Computed values

revPBE+D3(BJ) gives Al4SbAs3 (P-43m) (remark: doubtful: it includes the strain energy of another functional's geometry) an energy relative to the composition-weighted average of AlSb and AlAs in their F4̄3m forms of 26.02 meV atom⁻¹.
SevenNet-l3i5 (machine-learned potential) gives half-Heusler YNiSb a V/N of 21.4 Å3/atom. As measured, YNiSb (F-43m) has a volume of 20.96 Å³/atom (diffraction).
DFT-PBEsol predicts that Hf₃ZrN₄ (No. 221) has a crystal density of 12.32 g/cm3, a ⟨d_NN⟩ of 2.257 Å, a lattice constant a of 4.514 Å, a Hf–neighbour distance averaged over the 6 closest atoms of 2.257 Å and a Zr–neighbour distance averaged over the 6 closest atoms of 2.257 Å.
DFT-r2SCAN predicts that the (010) surface plane of HfZrNbN₃ (No. 44) (thickness t = 4.5 Å) (remark: doubtful) has an average DOS within approximately ±0.2 eV of the Fermi level of 0.416 states/eV per atom.
DFT-HSE06 gives the (112̄0) surface plane of LiMgH₃ (No. 161) (thickness t = 9.9 Å) an ionization potential (IP) of 6.10 eV.
DFT-PBEsol gives the (010) surface plane of In₃AlP₂As₂ (No. 8) (thickness t = 10.4 Å) a ⟨d_NN⟩ of 2.473 Å, a film thickness (nucleus to nucleus) of 9.070 Å and a shortest interatomic distance of 2.332 Å.
DFT-PBE gives the (001) surface plane of W₂MoSi₆ (No. 71) (thickness t = 19.4 Å) a ⟨d_NN⟩ of 2.591 Å, a film thickness (nucleus to nucleus) of 17.67 Å and a shortest interatomic distance of 2.529 Å.
optB88-vdW gives the (11-20) surface of InBP2 (R3m) (7.3 Å film) an ionization potential (IP) of 5.22 eV.
DFT-r2SCAN gives AlPb₅S₂Se₂Te₂ (No. 8) (near configuration) (remark: doubtful) a pair interaction energy E_int (negative values indicate attraction) of -0.235 eV.
r2SCAN+D3(BJ) predicts that S_{N} (site 2 of 6) in Ga₄ScAlN₆ (No. 8) (on 1 of 18 sublattice sites) has a substitutional energy of 3.17 eV.
DFT-PBEsol predicts that the (100) surface of AuPb2Sn2 (Aea2) (6.9 Å film) has a surface energy σ of 0.65 J/m2.
DFT-PBEsol gives neutral v_{Cu} (next to 10 Au and 2 Cu) in Cu₃Au₅ (No. 139) (32-atom host supercell, Au-rich regime) an E_form of 0.49 eV.
DFT-PBE gives neutral v_{O} (next to 2 Ge and 1 Si) in SiGeO₄ (No. 65) (24-site supercell) an average outward displacement of the defect's nearest neighbors of -0.067 Å and a largest host-atom relaxation distance of 0.163 Å.
EAM (force field) gives B2 MgAg (Pm-3m) a V/N of 19.7 Å3/atom. In the lab, it shows a volume of 16.85 Å³/atom (diffraction).
DFT-PBEsol predicts that a neutral Ge vacancy (site 1 of 3) in SiGe3N4O2 (P1) (30-atom cell) has a net spin magnetisation per cell of 4 Bohr magnetons and a maximum atom-resolved spin moment of 0.385 Bohr magnetons.
MACE-MPA-0 (machine-learned potential) predicts that the (112̄0) surface plane of HfNbCN (No. 160) (thickness t = 8.0 Å) has a surface energy σ of 2.54 J/m2.
DFT-PBE gives MnCoSb₄ (No. 10) (remark: doubtful: it includes the strain energy of another functional's geometry) an enthalpy of formation of 0.03 eV/atom.
DFT-PBE gives a freestanding sheet of GeS a lattice constant a of 3.685 Å, a lattice parameter b of 4.370 Å, a ⟨d_NN⟩ of 2.416 Å, a height difference Δz between the highest and lowest atoms of 2.542 Å and a S–neighbour distance averaged over the 3 closest atoms of 2.460 Å.
PET-OMat-S (machine-learned potential) gives the (110) surface plane of W₃Mo₂ (No. 139) (thickness t = 6.7 Å) a surface energy σ of 3.06 J/m2.
PBE0@PBE gives SnGeO4 (Cmmm) a theoretical band gap of 3.49 eV.
DFT-PBEsol predicts that neutral Hf_{Zr} in a sheet of HfZrSnSe₆ (36-atom host supercell, chemical potentials taken from the elemental phases) has an E_form of 0.03 eV.
DFT-PBE gives neutral N_{C} in Ti₂CN (No. 166) (28-site supercell) an average outward displacement of the defect's nearest neighbors of 0.009 Å and a largest host-atom relaxation distance of 0.013 Å.
DFT-PBE predicts that the (100) surface of NbO2 (C2/m) (12.4 Å film) has an electron work function of 2.92 eV.
PBEsol+D3(BJ) predicts that Sn₂GeSe₆ (No. 12) (remark: doubtful: it includes the strain energy of another functional's geometry) has an enthalpy of formation of -0.29 eV/atom.
DFT (LDA) gives cubic BSb a V/N of 17.4 Å3/atom.
DFT (LDA) predicts that the (001) surface plane of B1 InN (thickness t = 9.3 Å) (remark: doubtful) has an average DOS within approximately ±0.2 eV of the Fermi level of 0.072 states/eV per atom.
DFT-PBE predicts that Al₂AsSb (No. 156) has a Voigt–Reuss–Hill shear modulus of 32.33 GPa, a modulus of elasticity (Hill average) of 81.35 GPa, a C11 of 102.6 GPa, a C12 of 36.33 GPa, a C13 of 26.53 GPa and a C33 of 121.0 GPa.
PBE+D3(BJ) predicts that a freestanding sheet of Mo₂S₃Se (No. 12) (number of layers: 1) has a theoretical minimum vertical band gap of 1.702 eV.
DFT-PBEsol predicts that the (010) surface plane of Ge₂BiSbTe₅ (No. 8) (thickness t = 12.1 Å) has a surface energy σ of 0.17 J/m2.
DFT-PBE predicts that NbMoN2 (P3m1) has a V/N of 10.5 Å3/atom.
rSCAN gives the (010) surface plane of GaAl₂AsSb₂ (No. 44) (thickness t = 12.7 Å) an electron affinity (EA) of 4.34 eV.
DFT-PBE gives the (100) surface plane of monoclinic AlNbO₄ (thickness t = 5.8 Å) an ionization potential (IP) of 7.54 eV.